{"formula": "hafnium tin selenide HfSnSe4", "sg": "No. 12", "xc": "r2SCAN+D3(BJ)", "average Se-site bond length (3 nearest neighbors) [angstrom]": 2.698}
{"formula": "KRbLiVTe4", "sg": "No. 82", "xc": "SCAN+rVV10", "formation energy per atom [eV/atom]": -0.73}
{"formula": "LaAuSb", "sg": "P63mc", "xc": "N12", "remark": "doubtful: it relaxed to a cell whose proportions differ from the given one's by over 8%", "volume per atom [Å^3/atom]": 25.4, "experiment": "LaAuSb (P63/mmc): volume = 26.13 Å³/atom (295 K, diffraction)"}
{"formula": "GaPOSe2S", "sg": "P1", "xc": "HSE06", "theoretical band-gap energy [eV]": 3.28}
{"formula": "antifluorite dimagnesium silicide", "case": "(110) plane strained biaxially by +1.5%", "xc": "r2SCAN", "softest optical mode frequency at q = 0 (negative if unstable) [cm⁻¹]": 250.3}
{"formula": "Ba2SiS4 (barium orthothiosilicate)", "sg": "No. 11", "xc": "PBEsol", "arithmetic mean of the Voigt and Reuss shear moduli [GPa]": 18.37, "modulus of elasticity (Hill average) [GPa]": 46.39, "ν_VRH": 0.263, "aggregate compressional wave velocity VP [km s⁻¹]": 3.808, "polycrystalline transverse sound velocity [km s⁻¹]": 2.161}
{"formula": "barium copper sulfide Ba2Cu3S5", "sg": "No. 65", "xc": "MACE-MPA-0 (machine-learned potential)", "remark": "without LO-TO splitting", "top zone-centre optical mode [cm⁻¹]": 338}
{"formula": "Ga7PSb6", "sg": "I-4m2", "xc": "PBEsol", "arithmetic mean of the Voigt and Reuss shear moduli [GPa]": 31.91, "modulus of elasticity (Hill average) [GPa]": 80.07, "elastic modulus C11 [GPa]": 100.9, "elastic modulus C12 [GPa]": 23.85, "elastic modulus C13 [GPa]": 39.08, "elastic modulus C33 [GPa]": 83.87}
{"formula": "TiRh2", "sg": "Cmmm", "xc": "PBEsol", "remark": "doubtful", "D_calc [g/cc]": 10.04}
{"formula": "Ni-Zn-Al compound Ni3Zn3Al", "sg": "No. 166", "xc": "vdW-DF-C09", "formation energy per atom [eV/atom]": -0.32}
{"formula": "BaTiAs2O8", "sg": "No. 12", "xc": "HSE06+BSE", "lowest direct exciton binding energy [eV]": 1.001, "refractive index at 589 nm including excitonic effects": 2.026}
{"formula": "TiNbCo6", "sg": "P4/mmm", "xc": "SevenNet-0 (machine-learned potential)", "elastic modulus C44 [GPa]": 90.47, "ν_VRH": 0.363, "aggregate compressional wave velocity VP [km s⁻¹]": 5.599, "polycrystalline transverse sound velocity [km s⁻¹]": 2.595, "Debye temperature ΘD from the average sound velocity [K]": 381.6}
{"formula": "L10 iron platinum", "sg": "No. 123", "xc": "PBEsol", "DOS within ~0.2 eV of EF [states/eV per atom]": 0.638, "mean carrier speed at the Fermi energy [10⁵ m/s]": 5.083, "spin polarization near EF [%]": -34.85, "maximum local spin moment [μ_B]": 2.901, "experiment": "ordered moment = 2.8 μB (for Fe, by neutron diffraction, on a bulk sample)"}
{"formula": "manganese gallium tin silicide Mn6GaSn2Si3", "sg": "No. 65", "case": "at p = 16 GPa", "xc": "HSE03", "remark": "doubtful: the cell isn't fully relaxed", "net magnetic moment μ [μB/atom]": 1.35}
{"formula": "TiN (titanium(III) nitride)", "case": "(111) plane strained biaxially by -1%", "xc": "PBEsol+DMFT", "largest long-lived d-shell local moment in the paramagnetic state [μ_B]": 0.081, "maximum equal-time d-shell moment [μ_B]": 1.426, "quasiparticle mass enhancement": 1.177}
{"formula": "In2TaAlB8", "sg": "P6/mmm", "xc": "r2SCAN+SOC", "theoretical band-gap energy [eV]": 0.00}